Formula & Symmetry & observed & Functional & Result \\
\hline
LuYB$_2$O$_6$ & P$\bar{1}$ & - & DFT (r2SCAN) & calculated E$_g$^dir 5.98 eV \\
KH2Cl3 & Pmmn & - & hybrid DFT (HSE06) & calculated E$_g$^dir 7.18 eV \\
LiYZnPo$_3$ & Cmc2$_1$ & - & hybrid DFT (HSE06) & calculated E$_g$^dir 1.43 eV \\
AlNbN$_2$ & P6$_3$/mmc & - & hybrid DFT (HSE06) & calculated E$_g$^dir 1.99 eV \\
CaWO4 & I41/a & - & hybrid DFT (HSE06) & calculated E$_g$^dir 5.70 eV \\
lithium zinc arsenide & P4/nmm & LiZnAs (F-43m): band gap 1.51 eV (300 K, optical absorption edge) & hybrid DFT (HSE06) & calculated E$_g$^dir 1.70 eV \\
double perovskite Ca$_2$ZnWO$_6$ & - & - & hybrid DFT (HSE06) & calculated E$_g$^dir 4.69 eV \\
theta-alumina & - & Al2O3 (sapphire, R-3c): band gap 9.0 eV (300 K) & hybrid DFT (HSE06) & calculated E$_g$^dir 6.88 eV \\
RbBiSbF$_7$ & Pmn2$_1$ & - & hybrid DFT (HSE06) & calculated E$_g$^dir 5.45 eV; calculated energy gap including spin-orbit interaction 4.73 eV \\
LiPbSeBr & P4/nmm & - & hybrid DFT (HSE06) & calculated E$_g$^dir 1.54 eV \\
LiMgAs & F$\bar{4}$3m & - & hybrid DFT (HSE06) & calculated E$_g$^dir 2.55 eV \\
RbTlCl2 & P4/mmm & - & hybrid DFT (HSE06) & calculated E$_g$^dir 3.66 eV \\
CaZnBr$_4$ & I4$_1$/a & - & hybrid DFT (HSE06) & calculated E$_g$^dir 4.61 eV \\
Mg$_3$TiO$_2$N$_2$ & Fmm2 & - & r2SCAN+rVV10 & calculated E$_g$^dir 2.21 eV \\
nickel ditelluride & C2/c & - & hybrid DFT (HSE06) & calculated E$_g$^dir 0.98 eV \\
B$_3$AsP$_2$ & R3m & - & PBE0 & calculated E$_g$^dir 4.20 eV; ρ$_{calc}$ 3.83 g/cm³ \\
I-gold(I) bromide & - & - & hybrid DFT (HSE06) & calculated E$_g$^dir 2.62 eV \\
Pb2(CO3)F2 & Cm & - & hybrid DFT (HSE06) & calculated E$_g$^dir 4.85 eV \\
Hf$_{2}$SrBaO$_{6}$ & Imm2, No. 44 & - & DFT (r2SCAN) & calculated E$_g$^dir 4.53 eV \\
Li$_6$Zr$_4$S$_{11}$ & C2/m & - & hybrid DFT (HSE06) & calculated E$_g$^dir 1.94 eV \\
RaPH & P4/nmm & - & DFT (r2SCAN) & calculated E$_g$^dir 0.64 eV \\
Ca$_2$ZnWN$_4$ & I$\bar{4}$ & - & hybrid DFT (HSE06) & calculated E$_g$^dir 4.24 eV \\
CaGeF & R$\bar{3}$m & - & DFT (r2SCAN) & calculated E$_g$^dir 1.62 eV \\
Tl2IBr & Fm-3m & - & hybrid DFT (HSE06) & calculated E$_g$^dir 2.35 eV \\